GeSi3 (P-4m2) was studied in GGA-PBEsol, where its volume per atom equals 20.6 Å³/atom.
platinum (Fm-3m) (uniaxial strain ∥ [110]: +4.5%) was studied in GGA-PBEsol, where its density of states N(E) averaged over approximately EF ± 0.2 eV equals 1.643 states/eV per atom, its Fermi velocity averaged over the Fermi surface equals 4.543 10⁵ m/s, its free-carrier plasma energy averaged over all directions equals 8.975 eV, its directionally averaged resistivity–mean free path product equals 3.637 10⁻¹⁶ Ω m², its strain energy per atom equals 9.506 meV/atom and its stress along the uniaxial loading direction (positive for tension) equals 3.382 GPa. As measured, unstrained Pt (Fm-3m) has a plasma energy of 5.15 eV (Drude fit by eye to infrared optical constants).
Within GGA-PBEsol, vacancy-ordered double perovskite Rb2PtCl6 (Fm-3m) is found to have a lowest Γ-point phonon frequency excluding acoustic modes (imaginary reported as negative) of 48.64 cm⁻¹.
Within GGA-PBE, TiTaNbC3 (I4mm) is found to have a density of states N(E) averaged over approximately EF ± 0.2 eV of 0.336 states/eV per atom.